First-principles data

compound, space group, case, theory, volume [Å³/atom], experiment
CeIrAl4Ga2, P4/mmm, at 3 GPa, PET-OMat-S (machine-learned potential), 18.2, -
tetragonal Cu₂RhAl₃, #123, -, PET-OMAD-S (machine-learned potential), 13.0, -
tetragonal WCo₂Pt, #123, -, r²SCAN, 12.7, -
RhSn, R-3m, -, r²SCAN, 17.9, RhSn (P213): volume = 16.90 Å³/atom (diffraction)
Sb2Se2Te, R-3m, at 1 GPa, PBEsol+D3(BJ), 26.6, Sb2Se2Te (R3m) at ambient pressure: volume = 28.79 Å³/atom (diffraction)
tetragonal Cs₂CdTiO₄, #82, -, MACE-MPA-0 (machine-learned potential), 21.4, -
gamma-nickel, -, +1% (110) biaxial strain, ADP (force field), 11.1, "unstrained Ni (Fm-3m): volume = 10.94 Å³/atom (293 K, diffraction)"
orthorhombic VRhCoIr, #47, -, PBEsol, 12.5, -
Pd5Cu4, I4/mmm, -2% biaxial strain in the (100) plane, HSE06, 13.5, -
monoclinic PbScAuSe₃, #11, -, r²SCAN, 24.2, -
CCl2F2, Fdd2, at 2 GPa, r2SCAN+D3(BJ), 16.6, -
tetragonal Ca₇Bi₃O₂, #139, +0.8% (001) biaxial strain, HSEsol, 24.7, -
tetragonal Ti₄VGe₃, #140, uniaxial strain ε = +1.2% along [110], PET-OMAD-S (machine-learned potential), 15.1, -
monoclinic GeSiO₃, #13, -, r²SCAN, 14.2, -
tetragonal MnCo₂Pt₉, #123, -, PBEsol, 14.2, -
hexagonal CoAl₃, #194, uniaxial strain ε = +1.5% along [0001], HSE12s, 13.6, -
trigonal IrRu, #164, -, HSEsol, 13.4, -
rhombohedral Pb₇STe₆, #166, at 4 GPa, r²SCAN, 31.1, -
triclinic C₂₀H₁₈F₂N₂O₄, #2, at 0.5 GPa, rVV10, 8.5, -
V2PdSi2, P4/mbm, -, PBEsol, 13.3, -
orthorhombic HfNb₂P, #63, +1.5% (001) biaxial strain, PBEsol, 17.3, -
rhombohedral Sc₄AgHg₂In, #166, -, PET-OMat-S (machine-learned potential), 21.7, -
tetragonal Cs₂PbF₂Cl₄, #139, -, PET-MAD-S 1.6 (machine-learned potential), 29.9, -
epsilon-indium(II) selenide, #187, uniaxial strain ε = +1.2% along [112̄0], HSE06+D3, 30.2, -
monoclinic NiPtAg₄Cu₁₀, #6, uniaxial strain ε = -1.5% along [001], PBEsol, 12.9, -
normal spinel magnesium orthostannate, -, -, PET-OMat-S (machine-learned potential), 11.6, -
tetragonal SnPtS₄, #115, uniaxial strain ε = +2% along [001], HSE06, 22.1, -
rhombohedral GeTeF₆, #148, -, r²SCAN, 19.5, -
tetragonal BeCd₃S₄, #121, -, r²SCAN, 22.1, -
tetragonal TaCoGe, #131, -, r²SCAN, 15.7, -
monoclinic Mn₂Au₄Ni₃, #12, -, PBEsol, 14.0, -
SnSi7, I-42m, -, PBEsol, 21.6, -